Crystal & Space group & Case & Functional & Remark & Result & lab value \\
\hline
Ti-substituted Pca2₁ HfO2, 6.25% of cation sites & - & (111) film at 0% biaxial strain, one quasi-random Hf30Ti2O64 cell & DFT (PBEsol) & not checked against measurements & cell length a 5.221 angstrom; lattice constant b 4.996 angstrom; unit-cell parameter c 5.025 angstrom & - \\
AuInLi2 & F-43m & - & RPBE & - & cell length a 6.622 angstrom & a = 6.466 Å (diffraction) \\
Heusler Ga2IrLi & - & - & r2SCAN meta-GGA & - & cell length a 6.028 angstrom & a = 6.032 Å (295 K, powder X-ray diffraction) \\
ZB Ga0.75Sc0.25N containing 12.5% boron (cation basis) & - & stress-free, one quasi-random Ga30Sc12B6N48 cell & r2SCAN+rVV10 & not checked against measurements & cell length a 4.499 angstrom & - \\
Pca21-phase HfO2 with silicon on 6.25% of its cation sites and charge-uncompensated vacancies on 3.12% of its O sites & - & stress-free, one quasi-random Hf30Si2O62 cell & DFT-LDA & not checked against measurements & cell length a 5.180 angstrom; lattice constant b 4.943 angstrom; unit-cell parameter c 4.937 angstrom & - \\
BaNb7O9 & P4/mmm & - & r2SCAN meta-GGA & - & cell length a 4.200 angstrom; c-axis length 12.447 angstrom & a = 4.195, c = 12.426 Å (diffraction) \\
NaCl-type Al0.75Sc0.25N with In substituting 2.08% of the cations & - & stress-free, one quasi-random Al35Sc12InN48 cell & DFT-LDA & not checked against measurements & cell length a 4.151 angstrom & - \\
zb-GaN:Zn,Ti with Zn on 12.5% and Ti on 12.5% of cation sites & - & stress-free, one quasi-random Ga36Zn6Ti6N48 cell & DFT (PBEsol) & not checked against measurements & cell length a 4.517 angstrom & - \\
D022 Al3Hf & - & - & RPBE & - & cell length a 3.974 angstrom; c-axis length 8.966 angstrom & a = 3.893, c = 8.925 Å (D022) \\
zinc- and zirconium-codoped wurtzite AlN, with 12.5% and 12.5% of cation sites occupied, respectively & - & stress-free, one quasi-random Al36Zn6Zr6N48 cell & DFT (PBEsol) & not checked against measurements & cell length a 3.204 angstrom; unit-cell parameter c 5.019 angstrom & - \\
Sr4Ti3O10 in the Ruddlesden-Popper structure & - & (001) film at -0.5% biaxial strain, space group Cmce, the ideal Ruddlesden-Popper cell's axes a ≤ b & DFT (PBEsol) & not checked against measurements & a-axis length 3.867 angstrom; lattice parameter b 3.867 angstrom; c-axis length 28.119 angstrom; formula-unit volume 210.26 Å3; average bond angle at anions shared by neighboring octahedra 175.6 ° & - \\
CrB-type CaSi & Cmcm & axes c < a < b & r2SCAN meta-GGA & - & cell length a 4.544 angstrom; lattice parameter b 10.696 angstrom; c-axis length 3.901 angstrom & a = 4.59, b = 10.795, c = 3.91 Å (diffraction, on the paper's own axes) \\
wurtzite AlN with B on 4.17% of the cation sites and La on 4.17% of the cation sites & - & stress-free, one quasi-random Al44B2La2N48 cell & r2SCAN meta-GGA & not checked against measurements & cell length a 3.122 angstrom; unit-cell parameter c 5.007 angstrom & - \\
Heusler LuCu2In & Fm-3m & - & r2SCAN meta-GGA & - & cell length a 6.493 angstrom & a = 6.509 Å (MnCu2Al type) \\
NaCl-type Ga0.75Sc0.25N with B substituting 8.33% of the cations & - & stress-free, one quasi-random Ga32Sc12B4N48 cell & DFT (PBEsol) & not checked against measurements & cell length a 4.349 angstrom & - \\
wurtzite AlN with 12.5% Ca on the cation sublattice compensated by V_N on 4.17% of N sites & - & stress-free, one quasi-random Al42Ca6N46 cell & r2SCAN+rVV10 & not checked against measurements & cell length a 3.178 angstrom; unit-cell parameter c 5.010 angstrom & - \\
PdP3 & Im-3 & - & r2SCAN meta-GGA & - & cell length a 8.181 angstrom & a = 7.705 Å (skutterudite, X-ray powder diffraction) \\
rock salt GaN with Zn on 18.8% of the cation sites and compensating vacancies on 6.25% of the N sites & - & stress-free, one quasi-random Ga39Zn9N45 cell & DFT-LDA & not checked against measurements & cell length a 4.223 angstrom & - \\
perovskite SrTiO3 with 1 Bi for Sr and 1 Li for Sr in 8 formula units & - & lowest arrangement found, stress-free, space group P4mm, pseudocubic axes a ≤ b ≤ c & DFT (PBEsol) & not checked against measurements & a-axis length 3.874 angstrom; lattice parameter b 3.874 angstrom; c-axis length 3.961 angstrom; formula-unit volume 59.44 Å3; average bond angle at anions shared by neighboring octahedra 167.2 ° & - \\
180° domain boundary on (10-10) in wurtzite Al0.926Mg0.037Hf0.037N & - & the zigzag inversion boundary IDB*, one random arrangement of 216 sites & r2SCAN+rVV10 & - & a-axis lattice parameter (single domain) 3.131 angstrom; single-domain lattice constant c 4.993 angstrom & - \\
perovskite-phase SrTiO3 with 1 aluminum and 1 niobium co-substituted for titanium in every 4 formula units & - & lowest arrangement found, stress-free, space group P4/m, pseudocubic axes a ≤ b ≤ c & DFT-LDA & not checked against measurements & a-axis length 3.831 angstrom; lattice parameter b 3.831 angstrom; c-axis length 3.884 angstrom; formula-unit volume 57.02 Å3; average bond angle at anions shared by neighboring octahedra 171.4 ° & - \\
polar orthorhombic (Pca21) ZrO2 with Sr on 3.12% of the cation sites and compensating vacancies on 1.56% of the O sites & - & (001) film at -2% biaxial strain, one quasi-random Zr31SrO63 cell & r2SCAN+rVV10 & not checked against measurements & cell length a 5.176 angstrom; lattice constant b 4.965 angstrom; unit-cell parameter c 5.176 angstrom & - \\
zinc blende AlN with Zn on 12.5% of the cation sites and compensating vacancies on 4.17% of the N sites & - & stress-free, one quasi-random Al42Zn6N46 cell & DFT (PBEsol) & not checked against measurements & cell length a 4.416 angstrom & - \\
Y/Nb co-substituted Pca2₁ Hf0.5Zr0.5O2 (Y on 12.5% of cation sites, Nb on 12.5% of cation sites) & - & stress-free, one quasi-random Hf12Zr12Y4Nb4O64 cell & r2SCAN+rVV10 & not checked against measurements & cell length a 5.266 angstrom; lattice constant b 5.058 angstrom; unit-cell parameter c 5.086 angstrom & - \\